DFT results

## tetragonal MnIr<sub>2</sub>Al<sub>3</sub> (P4/mmm), biaxially strained by -3.6% in the (110) plane
PBEsol results
total magnetic moment per atom: 0.24 μB per atom

## FePd2Se2 (Ibam), -2.4% uniaxial strain along [010], other dimensions held
PBEsol results
total magnetic moment per atom: 0.00 μB per atom

## monoclinic Cr<sub>3</sub>AgSe<sub>8</sub> (C2/m), ferromagnetically ordered
PBEsol results
total magnetic moment per atom: 0.28 μB per atom

## monoclinic CoCr<sub>2</sub>Se<sub>4</sub> (C2/m)
LDA results
remark: doubtful
total magnetic moment per atom: 0.60 μB per atom

## Tl2CuMnCl6 (C2/m), spins 120° spiral
PBEsol results
total magnetic moment per atom: 0.00 μB per atom

## monoclinic VMnSe<sub>5</sub> (P2<sub>1</sub>/m), in the NbMnSe<sub>5</sub> lattice
r2SCAN+rVV10 results
total magnetic moment per atom: 0.57 μB per atom

## cubic Mn<sub>2</sub>CoIn (F-43m), biaxially strained by -1.2% in the (001) plane
SOGGA results
remark: doubtful
total magnetic moment per atom: 0.47 μB per atom
expt.: unstrained Mn2CoIn (F-43m): saturation moment per atom = 0.475 μB (polycrystal, 5 K, SQUID)

## rhombohedral Ti<sub>2</sub>CoAl<sub>2</sub> (R3m)
LDA results
total magnetic moment per atom: 0.03 μB per atom

## VAg3 (Pm-3m)
WC results
total magnetic moment per atom: 0.87 μB per atom

## Ta3Cr3C2N4 (P3m1)
PBEsol+SOC results
total magnetic moment per atom: 0.52 μB per atom

## monoclinic MnGeCl<sub>4</sub> (C2/m)
r2SCAN+rVV10 results
total magnetic moment per atom: 0.83 μB per atom

## tetragonal TiOF (P4<sub>1</sub>2<sub>1</sub>2)
PBEsol+SOC results
total magnetic moment per atom: 0.33 μB per atom

## MgVO3 (Cmcm), +2.4% biaxial strain in the (100) plane, other dimensions held
CAM-B3LYP results
total magnetic moment per atom: 0.20 μB per atom

## Cu2Sb-type MnAlGe (P4/nmm), -2.25% biaxial strain in the (001) plane
TM results
total magnetic moment per atom: 0.66 μB per atom
expt.: MnAlGe (P4/nmm): net moment = 0.567 μB/atom (extrapolated to 0 K, by magnetisation measurements, on a single crystal)

## Co5RuCu (I4mm)
PBEsol results
total magnetic moment per atom: 0.90 μB per atom

## NaMnBi (P4/nmm)
TASK results
total magnetic moment per atom: 0.00 μB per atom

## hexagonal MnSe (P6<sub>3</sub>/mmc), collinear uudd ordering
HSE06 results
total magnetic moment per atom: 0.00 μB per atom

## monoclinic Ca<sub>2</sub>V<sub>3</sub>O<sub>8</sub> (C2/m), biaxially strained by -0.75% in the (001) plane
HISS results
total magnetic moment per atom: 0.23 μB per atom

## tetragonal Ti<sub>4</sub>CoAg<sub>8</sub>Al<sub>3</sub> (P4/mmm), at a pressure of 8 GPa
r2SCAN+rVV10 results
total magnetic moment per atom: 0.40 μB per atom

## Sr3NiNb2O9 (P-3m1)
optB88-vdW results
total magnetic moment per atom: 0.13 μB per atom

## rhombohedral RuInF<sub>6</sub> (R-3m)
r2SCAN results
remark: not the ground state
total magnetic moment per atom: 0.38 μB per atom

## rhombohedral Cd<sub>3</sub>MnTe<sub>4</sub> (R3m), ↑↓↑↓ spin stacking of (10-10) planes
r2SCAN results
total magnetic moment per atom: 0.00 μB per atom

## MnGa2Se4 (I-4), spins up-up-down-down
HSE06 results
total magnetic moment per atom: 0.00 μB per atom

## tetragonal W<sub>2</sub>CoPt<sub>2</sub>Ni (P4mm)
WC results
total magnetic moment per atom: 0.34 μB per atom

## tetragonal VAu<sub>7</sub> (I4/mmm), in the VPd<sub>7</sub> lattice
r2SCAN results
total magnetic moment per atom: 0.31 μB per atom

## tetragonal MnNiZn<sub>4</sub>Cd<sub>2</sub> (P4/mmm)
EV93 results
total magnetic moment per atom: 0.40 μB per atom

## trigonal Ag<sub>3</sub>PrBi<sub>2</sub> (P-3m1)
TASK results
total magnetic moment per atom: 0.36 μB per atom

## tetragonal CrMnPt<sub>6</sub> (P4/mmm), biaxially strained by -2% in the (110) plane
PBEsol results
total magnetic moment per atom: 0.83 μB per atom

## Co6Ga5Ge (Cmmm), spins ferromagnetic
OFR2 results
total magnetic moment per atom: 0.22 μB per atom

## tetragonal W<sub>2</sub>FePt<sub>9</sub> (P4/mmm)
BEEF-vdW results
total magnetic moment per atom: 0.19 μB per atom

## cubic NbMn<sub>2</sub>Ga (Fm-3m), ferromagnetically ordered
HSE12 results
total magnetic moment per atom: 1.56 μB per atom

## tetragonal Fe<sub>3</sub>Al (I4/mmm)
r2SCAN results
total magnetic moment per atom: 1.74 μB per atom
expt.: Fe3Al (Fm-3m): saturation moment per atom = 1.3 μB